Calculated properties

crystal & symmetry & experiment & method & mean atomic volume [Å³/atom] \\
\hline
Sn4S6TeSe & R3m & - & DFT-r2SCAN & 25 \\
monoclinic diphosphorus triselenide & P2$_{1}$/c & - & PBE+D3(BJ) & 23 \\
rhombohedral MnN$_{2}$V & R$\bar{3}$m & - & DFT-PBE & 9 \\
HfSnS2Se2 & C2 & - & DFT-PBE & 33 \\
Si3Ge & Cc & - & DFT-PBEsol & 19 \\
HfRhGa & P-62m & - & DFT-PBE & 17 \\
monoclinic ordered Ge$_{0.25}$Sn$_{0.75}$O$_{2}$ & P2/m & - & SevenNet-l3i5+D3(BJ) (machine-learned potential) & 12 \\
rhombohedral AuInSn & R$\bar{3}$m & - & DFT-PBEsol & 24 \\
hcp lithium & - & volume = 21.34 Å³/atom (78 K, diffraction) & PET-OMAD-S (machine-learned potential) & 20 \\
tetragonal Ga$_{3}$Ir & P4$_{2}$/mnm & - & DFT-PBEsol & 17 \\
SnSiS2Te2 & Pm & - & DFT (LDA) & 24 \\
monoclinic B$_{5}$N$_{8}$Sc$_{3}$ & Cm & - & PET-OMat-S (machine-learned potential) & 10 \\
orthorhombic AlN$_{4}$Sc$_{2}$Y & Pmmm & - & PET-OMAD-S (machine-learned potential) & 11 \\
trigonal Ag$_{4}$Co$_{3}$Cu$_{8}$Ni & P3m1 & - & PET-OMat-S (machine-learned potential) & 13 \\
tetragonal AlAsGa$_{2}$P$_{2}$ & I$\bar{4}$m2 & - & CHGNet 0.3.0 (machine-learned potential) & 22 \\
Au2O3 & Fdd2 & volume = 12.95 Å³/atom (diffraction) & SevenNet-l3i5 (machine-learned potential) & 14 \\
ZrSi3O8 & Cmmm & - & rigid-ion Morse (force field) & 9 \\
zinc-blende BiTl & - & - & PET-OMat-S (machine-learned potential) & 43 \\
tetragonal CN$_{4}$Nb$_{5}$ & I4/m & - & SevenNet-0 (machine-learned potential) & 11 \\
rhombohedral ordered In$_{0.5}$Al$_{0.5}$N & R$\bar{3}$m & - & DFT-r2SCAN & 10 \\
cubic ordered BeTe$_{0.75}$Se$_{0.25}$ & P$\bar{4}$3m & - & DFT-PBEsol & 21 \\
4H-cadmium iodide & - & CdI2 (P3m1): volume = 35.45 Å³/atom (diffraction) & PBE+D3(BJ) & 35 \\
monoclinic Ge$_{3}$N$_{8}$Si$_{2}$Sn & Pm & - & PET-MAD-S 1.6 (machine-learned potential) & 12 \\
monoclinic Ag$_{2}$As$_{2}$S$_{3}$Se$_{2}$Te & Cm & - & DFT-PBE & 25 \\